Simulation summary

We ran DFT-PBE on BaSrZrSnO6 (space group Pmmm) and found that its calculated bandgap is 3.60 eV.
Experiment gives BN (P-6m2) an optical gap of 5.83 eV (film, 1 layer, UV-vis absorption). When a 2D sheet of BN (space group P-6m2) (4 ML) is calculated with vdW-DF-cx, the calculated bandgap is 4.28 eV.
We ran HSE06@PBE on a sheet of Sn2S3Se (space group Cm) (4 layers) and found that its calculated bandgap is 1.48 eV.
We ran DFT-PBEsol on Na2Li2ScNbN4 (space group Pm) and found that its calculated bandgap is 0.89 eV.
We ran HSE06@PBE on a 2D sheet of Ga4TeSeS2 (space group Cm) (2 ML) and found that its calculated bandgap is 1.78 eV.
Experiment gives LiCuS (phase not stated) an optical gap of 2.5 eV (forbidden direct transition assumed, sputtered film, optical transmission and reflection). We ran PBE+D3 on the LiCuS (101) surface (space group P4_2/mmc) (6.4 Å slab) and found that its calculated bandgap is 1.16 eV.
When NbCd3 (space group Pm-3m) is calculated with DFT-PBE, the calculated bandgap is 0.00 eV.
We ran HSE06@PBE on the Li4NCl (11-20) surface (space group R-3m) (7.2 Å slab) and found that its calculated bandgap is 2.49 eV.
Measurements on bulk SnSe2 (CdI2 type, P-3m1) find a band gap of 1.03 eV (single crystal, 77 K, indirect, forbidden transitions, phonon energy ignored, optical absorption edge). When a 2D sheet of CdI2-type SnSe2 (3 ML) is calculated with HSEsol, the calculated bandgap is 1.25 eV.
We ran RPBE on a 2D sheet of WTeS (space group C2/m) (1-layer-thick film) and found that its calculated bandgap is 1.42 eV.
Experiment gives Re (P63/mmc) a band gap of 0 eV (a metal, no gap). We ran DFT (LDA) on hcp Re and found that its calculated bandgap is 0.00 eV.
We ran DFT-PBEsol on the Cd2SSe (100) surface (space group Pmn2_1) (8.4 Å slab) and found that its calculated bandgap is 1.51 eV.